Computed values

| formula | space group | case | theory | remark | result | observed |
|---|---|---|---|---|---|---|
| NbAu4 (110) | I4/m | 13.5 Å thick film | HSE06 hybrid DFT | - | E_vac − EF 5.1 eV | - |
| Ca2Pd6Sb | C2/m | - | HSE06 hybrid DFT | - | DOS near EF (about ±0.4 eV) 0.366 states/eV per atom | - |
| V2AlC MAX phase | P6_3/mmc | aluminum-site lithium (Li_Al), substituted fraction x = 1/8 | r2SCAN meta-GGA | - | DOS near EF (about ±0.4 eV) 0.551 states/eV per atom | - |
| YAuCuSi2 | I-4m2 | (100) surface, 8.1 Å film | HSEsol | doubtful: it includes the strain energy of another functional's geometry | surface formation energy 1.7 J/m² | - |
| Co2PtNi2 | - | (10-11) slab, ca. 9 Å thick, in the ordered crystal's own setting | TM | - | magnetic moment 1.1 μB per atom | - |
| Ti3Pt2NiGe3 | P3m1 | - | SOGGA | doubtful: it includes the strain energy of another functional's geometry | formation enthalpy -0.8 eV per atom | - |
| Hf6CuAs2 | P31m | neutral hafnium-site vacancy (V_Hf) (11-fold site), 27 atoms per supercell | HSE06 hybrid DFT | - | DOS near EF (about ±0.4 eV) 0.571 states/eV per atom | - |
| Fe3Pt4Ni2 (100) | C2/m | 7.8 Å thick film | DFT (PBEsol) | - | theoretical bandgap energy 0.0 eV | - |
| TiSiGe (010) | Fdd2 | 10.8 Å thick film | WC | - | E_vac − EF 3.8 eV | - |
| Sc2CrF8 | C2/m | - | HSE06 hybrid DFT | - | magnetic moment 0.4 μB per atom | - |
| Y5Ir2Sb | I4/mcm | - | WC | doubtful: it includes the strain energy of another functional's geometry | formation enthalpy -0.8 eV per atom | - |
| AgCu5Zn4 | P4/mmm | silver-site gold (Au_Ag), substituted fraction x = 1/4 | AM05 | doubtful | DOS near EF (about ±0.4 eV) 0.232 states/eV per atom | - |
| Rh3NiAl6 (11-20) | P3m1 | 8.2 Å thick film | HSE06 hybrid DFT | - | E_vac − EF 4.6 eV | - |
| InPS3Se | P1 | - | r2SCAN+D3(BJ)-ATM | - | theoretical width of the largest electronic gap close to EF 2.482 eV; theoretical gap between the highest occupied and lowest unoccupied levels 2.482 eV | - |
| Nb2RuCo3 | P63/mmc | - | PET-OMat-S (machine-learned potential) | - | formation enthalpy -0.2 eV per atom | - |
| GaTaO4 | C2/m | - | HSE03 | - | theoretical bandgap energy 5.1 eV | GaTaO4 (P2/c): band gap 4.61 eV (powder, diffuse reflectance) |
| ScPdSi | Pnma | - | PBEsol+DMFT | - | largest persistent d-electron local moment in the paramagnet 0.010 μ_B; instantaneous d-shell moment (maximum over sites) 0.776 μ_B; quasiparticle mass enhancement 1/Z 1.008 | - |
| TaCo2Ga | Fm-3m | (110) surface, 4.2 Å film | r2SCAN meta-GGA | - | magnetic moment 0.2 μB per atom | - |
| TaRu2In | P4/mmm | - | PET-MAD-S 1.6 (machine-learned potential) | - | formation enthalpy -0.4 eV per atom | - |
| Ti5GaSi2 | I4/mcm | neutral antisite gallium on the titanium sublattice (Ga_Ti) (11-fold site), 32-atom host supercell, chemical potentials taken from the elemental phases | HSE06 hybrid DFT | doubtful: it includes the strain energy of another functional's geometry | defect formation energy 1.0 eV | - |
| Ni2Se3 | R-3c | - | r2SCAN meta-GGA | - | DOS near EF (about ±0.2 eV) 0.559 states/eV per atom | - |
| ZrPd2Ag (110) | P4/mmm | 7.3 Å thick film | DFT (PBEsol) | - | DOS near EF (about ±0.2 eV) 0.403 states/eV per atom | - |
| Ca2MgInO | P4/mmm | - | mBEEF | - | formation enthalpy -1.4 eV per atom | - |
| LiLuTe2 (11-20) | R-3m | 18.9 Å thick film | r2SCAN meta-GGA | - | theoretical bandgap energy 1.5 eV | - |
| Pb3Sn2Se2Te3 | R3m | - | r2SCAN meta-GGA | - | theoretical smallest direct gap 0.505 eV | - |
| Mo3Co | Pm-3n | - | SevenNet-0 (machine-learned potential) | - | Hill-averaged shear modulus GH 68.97 GPa; Young's modulus E in the Hill approximation 190.8 GPa; elastic tensor component C11 430.2 GPa; elastic tensor component C12 193.6 GPa; elastic tensor component C44 47.30 GPa; highest phonon frequency at q = 0 for the cell used in the calculation 274.0 cm⁻¹ | - |
| Sn3S5Se | P31m | sheet, 2 layers | DFT-LDA | - | cleavage energy Ecl 0.2 J/m² | - |
| MnAu4Al2 | I4/mmm | Mg substituting for Mn, 1 in 4 | DFT-LDA | - | DOS near EF (about ±0.4 eV) 0.418 states/eV per atom; near-EF spin polarization -5.97 %; net magnetic moment of the simulation cell (spin only) 3.535 μ_B; largest local magnetic moment (spin contribution) 3.371 μ_B | - |
| PuTe | Fm-3m | - | HSE06 hybrid DFT | - | magnetic moment 3.0 μB per atom | - |
| TiIrZnGa | F-43m | (110) surface, 12.9 Å film | DFT (PBEsol) | - | E_vac − EF 4.6 eV | - |
| NbCrN | P4/nmm | Sb substituting for Nb, 1 in 8 | r2SCAN meta-GGA | - | a 3.032 Å; lattice parameter c 7.394 Å; mean distance between the dopant and its 5 nearest neighbours 2.372 Å; per-atom volume change ΔV/V0 2.213 % | - |
| La4AsTe3 (10-10) | R-3m | 5.1 Å thick film | SG4 | - | E_vac − EF 2.9 eV | - |